compound & symmetry & system & functional & average volume per atom [Å³/atom] & experimental value \\
\hline
Ta4VB5 & Cmcm & no spin & GGA-PBE & 10.9 & - \\
AlSeBr & P2$_1$/c, no. 14 & - & r2SCAN+D4 & 28.1 & - \\
Sn$_2$OF$_5$ & C2/m, no. 12 & - & r²SCAN & 14.3 & volume = 14.19 Å³/atom (293 K, diffraction) \\
ScSn$_2$ & I4$_1$/amd, no. 141 & - & r²SCAN & 23.5 & - \\